At the PET-OMat-S (machine-learned potential) level, zinc silicon nitride (ZnSiN2) in #156 (remark: without LO-TO splitting) shows a highest phonon wavenumber at q = 0 (without LO–TO splitting) of 975 cm-1.
At the LDA level, a nanosheet of GaInSe3 shows an in-plane ⟨Y_2D⟩ of 75.96 N/m.
When CdSe (P63mc) is measured, the Poisson's ratio is 0.37, the longitudinal speed of sound is 3.68 km/s (polycrystal, 295 K, ultrasonic pulse-echo) and the Debye temperature is 182 K. When CdSe (hexagonal, class 6mm, P63mc) is measured, the transverse speed of sound is 1540 m/s (piezoelectrically stiffened shear mode v4D). At the GGA-PBE level, zinc-blende cadmium selenide in #216 shows a polycrystalline Poisson's ratio ν (Hill average) of 0.350, a polycrystalline longitudinal sound velocity of 3.503 km/s, a polycrystalline transverse sound velocity of 1.682 km/s and a Debye temperature from elastic constants of 181.5 K.
At the rigid-ion Morse (force field) level, SnTiBa2O6 in #123 (+3% uniaxial strain parallel to [100]) shows a ΔE vs. the undeformed cell of 8.645 meV atom⁻¹ and a tension-positive uniaxial stress of 6.746 GPa.
At the revPBE level, AlYLu2O6 in #87 (keeping the Lu2ScAlO6 lattice) (remark: doubtful) shows a hole conductivity effective mass (directional harmonic mean) of 1.780 m_e.
In the lab, unstrained Se (trigonal, P3121) shows a hole mass of 1.4 m_e (density-of-states). At the PBE+D3+SOC level, trigonal selenium (+2% uniaxial strain parallel to [11-20]) (remark: doubtful: it relaxed to a cell whose proportions differ from the given one's by over 8%) shows a hole conductivity effective mass (directional harmonic mean) of 0.184 m_e, a ΔE vs. the undeformed cell of 0.802 meV atom⁻¹ and a tension-positive uniaxial stress of 0.490 GPa.
According to rev-vdW-DF2, SbBN2 in #164 has an elastic constant C13 of 4.96 GPa, an elastic constant C33 of 28.50 GPa, an elastic constant C44 of 2.49 GPa and a polycrystalline Poisson's ratio ν (Hill average) of 0.278.
At the LDA level, SnZnO2 in #129 shows a mean atomic volume of 14 Å³ per atom.